Simulation summary

At the r²SCAN+U level, Sr3Cr2O8 in R-3m, rhombohedral shows a cell volume per atom of 14 Å^3/atom. Measurements on Sr3Cr2O8 (R-3m) find a volume of 13.89 Å³/atom (diffraction).
According to SCAN, ZnTe in F-43m has a cell volume per atom of 28 Å^3/atom. Experimentally, it has a volume of 28.22 Å³/atom (diffraction).
According to revTPSS, ZnB12O14(OH)10 in P21/c, monoclinic has a cell volume per atom of 9 Å^3/atom. When it is measured, the volume is 8.94 Å³/atom (296 K, diffraction).
According to r2SCAN meta-GGA, orthorhombic neodymium ferrite has a cell volume per atom of 12 Å^3/atom. When it is measured, the volume is 11.82 Å³/atom (293 K, diffraction).
According to rVV10, hcp elemental magnesium in P63/mmc, hexagonal has a cell volume per atom of 23 Å^3/atom. When Mg (P63/mmc) is measured, the volume is 23.24 Å³/atom (diffraction).
According to BLYP, SrMg3SiN4 in I41/a has a cell volume per atom of 13 Å^3/atom. When it is measured, the volume is 12.40 Å³/atom (293 K, diffraction).
At the vdW-DF3-opt2 level, Cs3Cu2I5 in Pnma shows a cell volume per atom of 41 Å^3/atom. Experiment gives it a volume of 42.57 Å³/atom (diffraction).
According to GGA-PBE, Bi2O2Se in I4/mmm has a cell volume per atom of 19 Å^3/atom. Measurements on it find a volume of 18.49 Å³/atom (diffraction).
According to GGA-PBEsol, Ca2Fe2O5 (dicalcium ferrite) in Pnma, orthorhombic has a cell volume per atom of 12 Å^3/atom. In experiments on Ca2Fe2O5 (Pnma), the volume is 12.40 Å³/atom (diffraction).
According to BEEF-vdW, NiTa2O6 in P42/mnm has a cell volume per atom of 12 Å^3/atom. Experimentally, it has a volume of 11.33 Å³/atom (diffraction).
At the r²SCAN+rVV10 level, CuP2 (copper diphosphide) in P21/c, monoclinic shows a cell volume per atom of 16 Å^3/atom. Experimentally, it has a volume of 16.14 Å³/atom (diffraction).
According to revPBE+D3, cubic potassium trifluoromanganate has a cell volume per atom of 16 Å^3/atom. Experimentally, it has a volume of 14.68 Å³/atom (240 K, diffraction).
According to PBE+U, hauerite (manganese disulphide) in Pa-3, cubic has a cell volume per atom of 20 Å^3/atom. Experimentally, it has a volume of 18.76 Å³/atom (diffraction).
According to BEEF-vdW, C15 HfZn2 in Fd-3m, cubic has a cell volume per atom of 17 Å^3/atom. In the lab, it shows a volume of 16.34 Å³/atom (diffraction).
At the PBE+D3 level, YAg2 in I4/mmm, tetragonal shows a cell volume per atom of 21 Å^3/atom.
According to GGA-PBE, SrCu2O2 in I41/amd, tetragonal has a cell volume per atom of 15 Å^3/atom.